Simulation summary

Tb4Ga13 in Im-3m
functional: r²SCAN
ΔH$_{f}$: -0.52 eV atom⁻¹

Al$_{2}$VO$_{4}$ in P4$_{1}$22
functional: r²SCAN
ΔH$_{f}$: -2.99 eV atom⁻¹

Zn$_{2}$Be$_{3}$Si$_{5}$N$_{10}$(1 2 1) in I$\bar{4}$
functional: r²SCAN
remark: may be polar
γ$_{surf}$: 2.99 J/m^2

Be3SeS2 in Pmn21
functional: HSE06
ΔH$_{f}$: -1.10 eV atom⁻¹

FeTi5Sn2O16 in C2/m
functional: r²SCAN+U
density ρ: 5.03 g/cc

Ga$_{2}$GeTe$_{2}$ in P$\bar{3}$m1
functional: r²SCAN+rVV10
density ρ: 5.39 g/cc
E$_{hull}$ (compound itself excluded from the hull): 5 meV/atom
E$_{coh}$: 3.36 eV atom⁻¹

BaY$_{3}$Si$_{8}$CN$_{13}$ in P3
functional: r²SCAN0
magnetization M: 0.00 Bohr magnetons per atom

Ta$_{2}$WS$_{6}$ in P6$_{3}$/mcm
functional: GGA-PBEsol
K$_{0}$: 44 GPa

Al$_{2}$Ti$_{5}$N$_{3}$ in R$\bar{3}$m
functional: r²SCAN
K$_{0}$: 182 GPa

V$_{15}$OsB$_{16}$ in Pmm2
functional: r²SCAN
density ρ: 6.50 g/cc
E$_{hull}$ (compound itself excluded from the hull): 8 meV/atom
E$_{coh}$: 6.41 eV atom⁻¹
density of states at the Fermi level: 0.38 per eV per atom

Ti$_{4}$Ni$_{15}$Si in P4/m, interstitial carbon
functional: r²SCAN
binding energy for single-C insertion: -1.53 eV
relaxation volume of one C interstitial: 8.3 Å3
net cell magnetic moment change ΔM for one added C atom: 0.00 μ_B

dilithium chromate in R$\bar{3}$
functional: r²SCAN
ΔH$_{f}$: -2.14 eV atom⁻¹
lab value: formation enthalpy -1389 kJ/mol (298.15 K, National Bureau of Standards evaluation of thermochemical measurements)

RuIr$_{2}$Ga$_{4}$Sn in P$\bar{4}$n2
functional: r²SCAN
density ρ: 11.42 g/cc
E$_{hull}$ (compound itself excluded from the hull): 64 meV/atom
E$_{coh}$: 4.78 eV atom⁻¹
density of states at the Fermi level: 0.06 per eV per atom

BaCaCdGa2GeO8 in Pc
functional: HSE06
calculated minimum direct band gap: 4.25 eV

nickel(II) tellurite in P6$_{3}$
functional: r²SCAN+U
K$_{0}$: 53 GPa

LiCa3GaAs2S2 in P2/m, neutral S vacancy, S-rich
functional: r²SCAN
ΔE$_{f}$: 5.32 eV